PbAl2O4 (Ama2): calculated and measured properties

Volume. Calculations give 14.71 Å³/atom with SevenNet-l3i5 (machine-learned potential), 14.22 Å³/atom with vdW-DF3-opt2, 14.22 Å³/atom with DFT-r2SCAN, 14.34 Å³/atom with DFT-HSE06, 14 Å³/atom with r2SCAN0, 14.76 Å³/atom with DFT-PBE, 14.31 Å³/atom with SevenNet-0+D3(BJ) (machine-learned potential), 13.64 Å³/atom with DFT (LDA), 14.85 Å³/atom with MACE-MPA-0 (machine-learned potential), 14.19 Å³/atom with DFT-PBEsol and 13.91 Å³/atom with r2SCAN+rVV10. Measurements give 14.14 Å³/atom (diffraction).